PET-OMAD-S (machine-learned potential) predicts that the (10-10) surface of InTeS2 (space group R-3m) (6.5 Å film) has a surface energy of 0.39 J/m2.

HISS gives Cd replacing Ga (Cd_{Ga}) (site 1 of 3) in Ca2Au3InGa4 (space group No. 115) (5% Cd doping) a density of states within about 0.4 eV of the Fermi level of 0.353 states/eV per atom.

r2SCAN+SOC predicts that a neutral missing Pt atom (v_{Pt}) in La2PtSi2 (space group No. 12) (30-atom cell, μ_i = μ_i(pure element)) (remark: doubtful: it includes the strain energy of another functional's geometry) has a formation energy of 2.95 eV.

HISS predicts that Al substituting for Ge in Y2AgGe2 (space group P4/mbm) (1 in 12) has a density of states within about 0.4 eV of the Fermi level of 0.361 states/eV per atom.

r²SCAN gives P substituting for C (site 2 of 4) in Ti4Ta3NbC8 (space group C2/m) (6.25% P) a density of states within about 0.4 eV of the Fermi level of 0.311 states/eV per atom.

In the lab, bulk Rb2ZrCl4Br2 (alloy, Fm-3m) shows an optical gap of 3.78 eV (optical band gap). r²SCAN predicts that the (010) surface of Rb2ZrCl4Br2 (space group C2/m) (7.2 Å film) has a theoretical smallest direct gap of 3.740 eV.

BEEF-vdW gives Ca2CdSb2(100) surface (space group No. 36) (film thickness 9.2 Å) (remark: doubtful: it includes the strain energy of another functional's geometry) a surface energy of 0.74 J/m2.

r²SCAN gives Ir2Cu3 (space group No. 166) a lattice constant a of 2.664 Å, a lattice constant c of 31.37 Å, a density of 14.85 g/cm³, a mean distance to the nearest neighbour of 2.561 Å and a shortest distance between two atoms of 2.509 Å.

rVV10 gives a sheet of Sn2ZrF8 (space group No. 12) (2L) an ionization potential of 6.59 eV.

HSE predicts that the (11-20) surface of Mg2SeTe (space group P3m1) (6.6 Å film) has a theoretical smallest direct gap of 3.458 eV.

GGA-PBEsol gives TiPdCuIn(110) surface (space group No. 216) (film thickness 6.7 Å) a surface energy of 1.64 J/m2.

PET-OMAD-S (machine-learned potential) gives WTi2VC4 (space group C2/m) a lowest optical phonon at the zone centre (negative if imaginary) of 134.5 cm⁻¹.